crystal & space group & case & functional & atomic volume [Å³ per atom] & experiment \\
\hline
Cs$_{4}$CuKO$_{2}$Te & P4/mmm & - & SevenNet-l3i5 (machine-learned potential) & 36.9 & - \\
AlGaSSeTe & P1 & (100)-plane biaxial strain: -1.5% & r2SCAN meta-GGA & 26.2 & - \\
Mg$_{6}$O$_{8}$Ti & Fm$\bar{3}$m & - & HSE06 hybrid DFT & 9.9 & - \\
Na2CaBe2F8 & R-3m & - & DFT (PBEsol) & 11.1 & - \\
Ir$_{7}$Sn & Fm$\bar{3}$m & ε_[110] = +1.6%, uniaxial & r2SCAN meta-GGA & 15.0 & - \\
full-Heusler Ir$_{2}$MnSi & - & - & DFT-LDA & 13.0 & - \\
tetragonal FeCoCaGe₂ & I4̄m2, #119 & - & DFT (PBEsol) & 15.8 & - \\
Fe$_{2}$MnNi & P4/mmm & (001)-plane biaxial strain: +1.6% & MEAM (force field) & 11.9 & - \\
AgHgPS2O2 & C2 & - & HSE06 hybrid DFT & 20.6 & - \\
AgIr$_{6}$Ni & P4/mmm & - & PET-OMat-S (machine-learned potential) & 14.5 & - \\
AsGaSZn & R3m & (0001)-plane biaxial strain: +1.6% & HSE06 hybrid DFT & 22.1 & - \\
ilmenite-type LiNbO3 & R-3 & +1.5% uniaxial strain along [1-100] & HSE06 hybrid DFT & 11.2 & unstrained LiNbO3 (R-3): volume = 11.26 Å³/atom (diffraction) \\
Cs$_{2}$Cu$_{2}$HfSe$_{4}$ & C2 & - & r2SCAN meta-GGA & 29.0 & - \\
C$_{2}$H$_{6}$Hg & P2$_{1}$/c & - & r²SCAN+D3(BJ) & 10.5 & - \\
MgCd4Zn2Te7 & Imm2 & - & MACE-MPA-0 (machine-learned potential) & 34.4 & - \\
CoInSc$_{3}$ & P6$_{3}$/mmc & ε_[1$\bar{1}$00] = -1.6%, uniaxial & MACE-MPA-0 (machine-learned potential) & 20.7 & - \\